{"formula": "monoclinic MoO2", "sg": "P21/c", "xc": "LAK", "remark": "in its own antiferromagnetic order", "net spin moment [μB/atom]": 0.00}
{"formula": "α-TeO2", "sg": "P41212", "xc": "r²SCAN", "low-frequency dielectric constant": 21.1, "observed": "static permittivity 23.4 (single crystal, 298 K)"}
{"formula": "3C-carborundum", "xc": "BLYP", "optical dielectric constant": 6.78, "observed": "electronic permittivity 6.5 (3C)"}
{"formula": "zinc-blende InP", "sg": "F-43m", "xc": "revPBE", "zone-center TO phonon frequency [cm-1]": 278, "observed": "zone-centre TO phonon 304 cm⁻¹ (300 K, Raman)"}
{"formula": "Be4Si2O7(OH)2", "sg": "Cmc21", "xc": "BLYP", "formation enthalpy [eV per atom]": -2.60}
{"formula": "ZnCs2Ge3S8", "sg": "P2_1/c, #14", "xc": "r²SCANh", "remark": "it relaxed far from the starting structure", "calculated band-gap energy [eV]": 3.27, "observed": "ZnCs2Ge3S8 (phase not stated): band gap 3.32 eV"}
{"formula": "dicalcium cuprate", "sg": "Immm, #71", "xc": "GGA-PBE", "bulk modulus [GPa]": 111}
{"formula": "manganese(II) aluminate spinel", "xc": "r²SCAN", "cell volume per atom [Å^3/atom]": 9.8}
{"formula": "CoSb3", "sg": "Im-3", "xc": "PET-OMAD, Reuss's bound at 300 K, on a structure that the potential relaxed and DFT didn't", "bulk modulus [GPa]": 86, "observed": "bulk modulus 84 GPa (skutterudite)"}
{"formula": "SnFeRh2", "sg": "I4/mmm, #139", "xc": "BEEF-vdW", "spin magnetic moment of Rh [Bohr magnetons]": 0.42, "spin magnetic moment of Fe [Bohr magnetons]": 3.21}
{"formula": "sodium beta-alumina (NaAl11O17)", "xc": "r²SCAN", "cell volume per atom [Å^3/atom]": 10.6, "observed": "volume 10.53 Å³/atom (diffraction)"}
{"formula": "Cu3Au-type Cu3Pd", "xc": "HSEsol", "formation enthalpy [eV per atom]": -0.14}